Simulation summary

Compound	Space group	Case	Functional	Remark	Result	experiment
Pt5Ni3	Cmm2	+2% biaxial strain in the (100) plane, other dimensions held	MACE-MPA-0 (machine-learned potential)	-	E_strained − E_unstrained 16.76 meV/atom; average in-plane stress (tensile positive) 9.000 GPa	-
Pt₅Ni₃Ge₂Si₆	Pm, no. 6	+2.4% uniaxial strain along [100]	r2SCAN meta-GGA	-	calculated energy band gap 0.00 eV	-
HfZrN₂	P4/mmm, no. 123	-	DFT (PBE)	-	minimum optical phonon frequency ω_min at the Γ point (imaginary modes negative) 174.1 cm^-1	-
Pb₂BiTaO₆	P4/mmm, no. 123	-	MACE-MPA-0 (machine-learned potential)	without LO-TO splitting	highest optical phonon frequency at Γ 759 cm^-1	-
Cd₂Sn₂S₃Te	P3m1, no. 156	-	optB88-vdW	-	formation energy -0.50 eV per atom	-
pyrite-type GeO₂	-	at 12 GPa	CHGNet 0.3.0+D3(BJ) (machine-learned potential)	-	average volume per atom 8.5 Å³/atom	GeO2 (P42/mnm) at ambient pressure: volume = 9.26 Å³/atom (diffraction)
GeYGa3Te7	P3m1	-	rVV10	-	calculated energy band gap 0.00 eV	-
Mn₃Fe₃Sn₂	P6̄m2, no. 187	+1% biaxial strain in the (0001) plane	LAK	-	calculated energy band gap 0.00 eV	-